First-principles data

CoCu$_3$ (space group Pm$\bar{3}$m, no. 221) was studied in DFT-PBEsol, where its volume equals 11 Å³ per atom. Within PET-MAD-S 1.6 (machine-learned potential), Ga$_5$InN$_6$ (space group Cm, no. 8) is found to have a volume of 12 Å³ per atom. ClPZn$_2$ (space group P3m1, no. 156) was studied in PBE+D3(BJ), where its volume equals 22 Å³ per atom. Within DFT-PBE, Al$_2$GaPtRu$_2$ (space group Cmmm, no. 65) is found to have a volume of 14 Å³ per atom. Within optB88-vdW, ordered Zn$_{0.25}$Cd$_{0.25}$Hg$_{0.5}$S (space group P$\bar{4}$2m, no. 111) is found to have a volume of 25 Å³ per atom. Within SevenNet-l3i5 (machine-learned potential), N$_2$OSi$_2$ (space group Cmc2$_1$, no. 36) is found to have a volume of 12 Å³ per atom. Experiment gives N2OSi2 (Cmc21) a volume of 11.70 Å³/atom (diffraction). Within PET-OMAD-S (machine-learned potential), AgLi$_4$Na$_3$S$_4$ (space group P$\bar{4}$3m, no. 215) is found to have a volume of 19 Å³ per atom. Within DFT-PBEsol, MoO$_6$V$_3$ (space group R3, no. 146) is found to have a volume of 10 Å³ per atom. Within DFT-PBE, L12 Fe$_3$Pd (space group Pm$\bar{3}$m, no. 221) is found to have a volume of 13 Å³ per atom. In experiments on it, the volume is 13.91 Å³/atom (diffraction). AgCaGeY (space group C2/m, no. 12) was studied in MACE-MPA-0 (machine-learned potential), where its volume equals 25 Å³ per atom. ordered Sb$_2$Se$_{0.5}$Te$_{2.5}$ (space group Cm, no. 8) was studied in DFT-PBE, where its volume equals 33 Å³ per atom. Within SevenNet-0 (machine-learned potential), PdPt3 (space group Pm-3m) is found to have a volume of 16 Å³ per atom. InN$_2$Y (space group P4/mmm, no. 123) was studied in rev-vdW-DF2, where its volume equals 14 Å³ per atom. Within SevenNet-l3i5 (machine-learned potential), O$_4$ScTa (space group Pc, no. 7) is found to have a volume of 11 Å³ per atom. BeS$_2$Sn (space group Cm, no. 8) was studied in PBE+D3(BJ), where its volume equals 20 Å³ per atom. Within SevenNet-l3i5 (machine-learned potential), Ba$_3$O$_{12}$PbS$_4$ (space group Pm, no. 6) is found to have a volume of 17 Å³ per atom. Within PET-OMAD-S (machine-learned potential), ordered In$_{0.5}$Ga$_{0.25}$Al$_{0.25}$P (space group Amm2, no. 38) is found to have a volume of 23 Å³ per atom. NiSbY (space group F$\bar{4}$3m, no. 216) was studied in PET-OMat-S (machine-learned potential), where its volume equals 21 Å³ per atom. When it is measured, the volume is 20.96 Å³/atom (diffraction). Cd2ZnS2Se (space group I-4m2) was studied in DFT-PBEsol, where its volume equals 24 Å³ per atom. Within MACE-MPA-0 (machine-learned potential), InAlO3 (space group R3c) is found to have a volume of 11 Å³ per atom. ordered Mg$_{0.5}$Zn$_{0.5}$O (space group P3m1, no. 156) was studied in DFT-PBEsol, where its volume equals 12 Å³ per atom. Within DFT-PBEsol, SnGeSi4 (space group Imm2) is found to have a volume of 22 Å³ per atom. rock-salt NbC (space group Fm-3m) was studied in DFT-PBE, where its volume equals 11 Å³ per atom. In the lab, NbC (Fm-3m) shows a volume of 11.16 Å³/atom (diffraction). Hf$_4$Sn$_3$ (space group P6/mmm, no. 191) was studied in PET-OMat-S (machine-learned potential), where its volume equals 22 Å³ per atom. Within MACE-MPA-0 (machine-learned potential), TiSi (space group Cmmm) is found to have a volume of 14 Å³ per atom. Within DFT (r2SCAN), Cd$_2$Cs$_3$F$_9$Pb (space group P$\bar{3}$m1, no. 164) is found to have a volume of 19 Å³ per atom. Within DFT-PBEsol, orthorhombic PdSi is found to have a volume of 15 Å³ per atom. When it is measured, the volume is 14.65 Å³/atom (diffraction). Within PBE+D3(BJ), SeTeZr (space group P3m1, no. 156) is found to have a volume of 26 Å³ per atom. CoNi2Si6 (space group P-3m1) was studied in MACE-MPA-0 (machine-learned potential), where its volume equals 13 Å³ per atom. La$_5$LiSi$_4$ (space group Amm2, no. 38) was studied in MACE-MPA-0 (machine-learned potential), where its volume equals 28 Å³ per atom. Within PBE+D3(BJ), SSe$_2$ (space group P1, no. 1) is found to have a volume of 24 Å³ per atom. Within PET-OMat-S+D3(BJ) (machine-learned potential), ordered W$_{0.75}$Mo$_{0.25}$Se$_{0.25}$S$_{1.25}$Te$_{0.5}$ (space group Pm, no. 6) is found to have a volume of 20 Å³ per atom.